Computed values

compound & symmetry & case & functional & remark & result & measured \\
\hline
tetragonal ordered PbSe0.5Te0.5 & P4/nmm & +2.4% biaxial strain in the (001) plane & GFN1-xTB (tight binding) & - & energy relative to the unstrained cell 27.51 meV/atom; mean in-plane stress, positive in tension 6.112 GPa & - \\
monoclinic Ag2MnSiS3Se & Cm & - & PBEsol+SOC & - & theoretical band gap 0.78 eV & - \\
tetragonal AgBiOTe & P4/nmm & - & PBEsol & doubtful: the differences between the cells may be largely numerical noise or rounding; without LO-TO splitting & highest zone-center phonon frequency 363 cm⁻¹ & - \\
orthorhombic ordered Sc0.5Al0.5N & Pmn21 & - & PBEsol & - & formation energy -1.51 eV per atom & - \\
Ti2Rh & I4/mmm & +1% biaxial strain in the (100) plane & r2SCAN & - & density of states within about 0.2 eV of the Fermi level 0.448 states/eV per atom; mean Fermi velocity 4.228 10⁵ m/s; energy relative to the unstrained cell 3.071 meV/atom; mean in-plane stress, positive in tension 3.113 GPa & - \\
W2NiAl3 & R-3m & -1.5% uniaxial strain along [0001] & r2SCAN & - & mean transverse strain 0.355 % & - \\
hexagonal Zr3Ir2AgAl3 & P-62m & - & PBEsol & - & volume 17.4 Å³ per atom & - \\
layered LiMoO2 & R-3m & - & r2SCAN & without LO-TO splitting & highest zone-center phonon frequency 660 cm⁻¹ & - \\
orthorhombic ScV5 & Cmmm & - & PBEsol & - & theoretical band gap 0.00 eV & - \\
rhombohedral ScBi3Se6 & R3m & - & r²SCAN+D3(BJ) & without LO-TO splitting & highest zone-center phonon frequency 257 cm⁻¹ & - \\
Cd4Se3O & P-43m & - & r2SCAN & - & density 5.776 g/cm³; mean distance to the nearest neighbour 2.405 Å; lattice constant a 5.867 Å; mean distance from Se to its 4 nearest neighbours 2.648 Å; mean distance from O to its 4 nearest neighbours 2.260 Å & - \\
hexagonal WSi2 & P6222 & +1% uniaxial strain along [1-100] & MACE-MPA-0 (machine-learned potential) & - & volume 13.5 Å³ per atom & unstrained WSi2 (I4/mmm): volume = 13.48 Å³/atom (diffraction) \\